{"formula": "CsLaS2", "sg": "R-3m", "case": "+4.5% shear strain between [0001] and [1-100]", "xc": "GGA-PBE", "mean nearest-neighbour distance [Å]": 3.045, "distance from lanthanum to the closest atom in its first coordination shell [Å]": 2.909, "maximum first-shell bond length around lanthanum [Å]": 2.938}
{"formula": "ordered W0.5Mo0.5", "sg": "Pmm2", "case": "-1.2% uniaxial strain along [010]", "xc": "r²SCAN", "electronic density of states near the Fermi level (within about 0.2 eV) [states/eV per atom]": 0.485}
{"formula": "Sn3CdO4", "sg": "Amm2", "xc": "PBE+D3(BJ)", "volume [A^3/atom]": 17.2}
{"formula": "Fe2O3 (iron(III) oxide)", "sg": "R-3c", "case": "-4.5% biaxial strain in the (0001) plane", "xc": "GGA-PBEsol", "cell parameter a [Å]": 4.500, "c-axis length [Å]": 13.96, "ρ [g/cc]": 6.501, "mean nearest-neighbour distance [Å]": 1.844, "distance from iron to the closest atom in its first coordination shell [Å]": 1.844, "maximum first-shell bond length around iron [Å]": 1.934, "experiment": "unstrained Fe2O3 (hematite, R-3c): density = 5200 kg/m³ (293 K)"}
{"formula": "Mn2CoPdGe2", "sg": "P-6m2", "xc": "GGA-PBE", "net magnetic moment μ [μ_B/atom]": 1.06}
{"formula": "Ge7SSe3Te3", "sg": "Cm", "xc": "r²SCAN", "enthalpy of formation [eV atom⁻¹]": -0.09}
{"formula": "Ba3HfTi2O9", "sg": "P4mm", "xc": "MACE-MPA-0 (machine-learned potential)", "enthalpy of formation [eV atom⁻¹]": -3.31}
{"formula": "α-quartz SiO2", "sg": "P3221", "case": "+2% biaxial strain in the (0001) plane", "xc": "GW (G₀W₀@PBE)", "theoretical direct gap E_g,dir [eV]": 9.115, "experiment": "unstrained SiO2 (P42/mnm): optical gap = 8.75 eV (single crystal, 290 K, optical absorption threshold)"}